First-principles data

According to PBEsol, AgMn2GaTe4 (space group I-42m) (remark: not the ground state; without LO-TO splitting) has a highest phonon wavenumber at q = 0 (without LO–TO splitting) of 198 cm⁻¹.

At the PBEsol level, the beryllium cadmium mercury telluride Be2CdHgTe4 (space group I-4) shows a volume per atom of 27.4 Å3/atom.

At the SevenNet-l3i5 (machine-learned potential) level, F5 K1 Li1 O1 Rb1 Ti1 (space group Imm2) shows a volume per atom of 14.3 Å3/atom.

At the HSE06 level, the tantalum tungsten nitride Ta3WN4 (space group P-6m2) shows a Debye temperature from elastic constants of 591.7 K.

At the rSCAN level, MoCu2 intermetallic (space group I4/mmm) shows a theoretical electronic band gap of 0.00 eV.

According to PBEsol+D3(BJ), Hg3 Mg1 S2 Se1 Te1 (space group Cm) (remark: doubtful: it relaxed to a cell whose proportions differ from the given one's by over 8%) has a volume per atom of 25.8 Å3/atom.

According to BLYP, GeSi4C5 (space group I-4m2) (on the lattice of SnSi4C5) has a theoretical min. direct gap of 1.940 eV.

According to r2SCAN, the sodium gold lead telluride NaAuPbTe2 (space group P2/c) has an effective mass of electrons of 0.30 m0.

According to MGGAC, the calcium bismuth oxide CaBiO3 (space group R3) (pressure: 5 GPa) has a theoretical electronic band gap of 2.68 eV.

According to optB88-vdW, Li2Ba2ZrSe5 (space group C2/m) (remark: doubtful: it includes the strain energy of another functional's geometry) has a formation enthalpy of -1.71 eV atom⁻¹.

According to SevenNet-l3i5 (machine-learned potential), Hg5 S1 Se4 (space group I4/mmm) has a formation enthalpy of -0.03 eV atom⁻¹.

According to PET-OMat-S+D3(BJ) (machine-learned potential), ceria (CeO2) (-1.5% uniaxial deformation along [001]) has a volume per atom of 13.2 Å3/atom. In the lab, unstrained CeO2 (Fm-3m) shows a volume of 13.18 Å³/atom (298 K, diffraction).